zirconium tungstate (ZrW2O8) [No. 15] was studied in G0W0 with the Bethe-Salpeter equation (from r2SCAN), where its calculated optical gap E_opt from G_0W_0 plus the Bethe-Salpeter equation equals 4.54 eV, its lowest direct exciton energy (G0W0+BSE) equals 4.56 eV and its calculated electron–hole binding energy counted in the optical gap E_opt equals 1.06 eV. In experiments on ZrW2O8 (P213), the band gap is 4.0 eV. Cr3Si-type AlMo3 was studied in r2SCAN meta-GGA, where its lowest formation energy of an A_B + B_A antisite defect pair equals 2.48 eV. Within HSE06 hybrid DFT, lithiowodginite (Ta3LiO8) is found to have a calculated bandgap energy of 5.0 eV. The (121) surface of PdZn4 [I4/m] was studied in r2SCAN meta-GGA, where its WF equals 4.7 eV. BiMg3Sb [No. 156] was studied in HSE06 hybrid DFT, where its heat of formation equals -0.4 eV atom⁻¹. AgYBaSe3 [No. 63] was studied in HSE06 hybrid DFT, where its cell volume per atom equals 27 Å3/atom. Experiment gives it a volume of 26.36 Å³/atom (diffraction). Within r2SCAN+rVV10, FeSb2 [Pnnm] is found to have a cell volume per atom of 21 Å3/atom. In experiments on it, the volume is 20.32 Å³/atom (diffraction). Within r2SCAN+rVV10, Ga2Cd3Te6 [No. 5] is found to have a bulk modulus B_0 of 35 GPa. Within r2SCAN meta-GGA, the (211) surface of Ti3Zn3O [Fd-3m] is found to have a surface energy of 1.9 J m-2. Cd5Dy3 [No. 65] was studied in r2SCAN meta-GGA (remark: 4f moments left out), where its net magnetic moment μ equals 0.0 Bohr magnetons per atom. Nd8SrAg7Cs16Br48 [No. 225] was studied in HSEsol (remark: 4f levels left out), where its calculated bandgap energy equals 0.0 eV. Sc2O [No. 141] was studied in r2SCAN meta-GGA, where its heat of formation equals -2.1 eV atom⁻¹. Within r2SCAN+D4, Bi5Au3Sb [No. 157] is found to have a volumetric mass density of 11.77 g cm⁻³, a formation energy with respect to competing phases of 21 meV/atom and an electronic density of states at the Fermi level N(E_F) of 0.47 per eV per atom. A P interstitial (P_i) in SnHf3 [No. 139] was studied in r2SCAN meta-GGA, where its E_bind (single P interstitial) equals 0.00 eV, its ΔV on adding one P atom equals 22.7 Å3 and its difference in total cell magnetic moment (with minus without one interstitial P atom) equals 0.00 μB. Within r2SCAN+U, TcCoBi2O6 [No. 15] is found to have a bulk modulus B_0 of 117 GPa. Ti7GeO16 [No. 7] was studied in r2SCAN meta-GGA, where its volumetric mass density equals 4.55 g cm⁻³, its formation energy with respect to competing phases equals 16 meV/atom and its crystal binding energy relative to isolated atoms equals 6.54 eV atom⁻¹. Sr2FeAlO6 [P4/mmm] was studied in r2SCAN meta-GGA, where its cell volume per atom equals 11 Å3/atom. Ruddlesden-Popper Hf2Sr3O7 [No. 36] was studied in r2SCAN meta-GGA, where its rigidity modulus equals 72 GPa and its Young's modulus of elasticity equals 185 GPa. A dilute Ge solute in ditantalum nitride (Ta2N) [No. 162] was studied in r2SCAN meta-GGA, where its Ge solution enthalpy equals 3.06 eV, its ΔH_sol(Ge) at saturation equals 3.58 eV and its volume change per Ge solute atom equals 16.3 Å3. Within r2SCAN meta-GGA, YAl2Si2 [P-3m1] is found to have a heat of formation of -0.4 eV atom⁻¹. ScMg2Ni [I4/mmm] was studied in r2SCAN meta-GGA, where its rigidity modulus equals 27 GPa and its Young's modulus of elasticity equals 70 GPa. Within r2SCAN meta-GGA, Bi15YO24 [No. 6] is found to have a cell volume per atom of 17 Å3/atom. Within r2SCAN meta-GGA, the tetragonal spinel Cu2GeO4(112) surface is found to have a surface energy of 1.2 J m-2. Within r2SCAN+rVV10, AlGaSe3 [No. 9] is found to have a volumetric mass density of 4.50 g cm⁻³, a formation energy with respect to competing phases of 5 meV/atom and a crystal binding energy relative to isolated atoms of 3.82 eV atom⁻¹. A Cu interstitial (Cu_i) in GaNi9B8 [No. 63] was studied in r2SCAN meta-GGA (remark: with one B atom pushed out of its site), where its ΔV on adding one Cu atom equals 14.3 Å3. Within the study of adsorption in BEEF-vdW (on RPBE's structures), the (001) surface of CrNi2B4 [Immm] is found to have a standard deviation of the hydrogen adsorption energy over the BEEF-vdW ensemble of 0.13 eV. MnNiLiO4 [No. 74] was studied in r2SCAN+U, where its heat of formation equals -1.7 eV atom⁻¹. the Al3ZnZr2(10-11) surface [No. 166] was studied in RPA, on RPBE's structures, where its E_ads^RPA(CO) equals -1.99 eV. Interstitial O in Zn4TeSe3 [R3m] was studied in r2SCAN meta-GGA, where its E_bind (single O interstitial) equals 0.29 eV, its ΔV on adding one O atom equals 12.2 Å3 and its difference in total cell magnetic moment (with minus without one interstitial O atom) equals 0.00 μB. A Li interstitial (Li_i) in copper(I) tetracyanoborate (CuBC4N4) [No. 215] was studied in the study of a defect (r2SCAN, against HSE06's band edges), where its formation energy of the defect with the Fermi level at mid-gap, under growth conditions that favour it equals 1.41 eV and its midgap interstitial formation energy E_form relative to the elemental phase equals -0.50 eV. the V5Ge3(211) surface [No. 140] was studied in r2SCAN+rVV10, where its surface energy equals 2.2 J m-2. Within r2SCAN+rVV10, Sn2Te5 [No. 12] is found to have a calculated bandgap energy of 0.2 eV.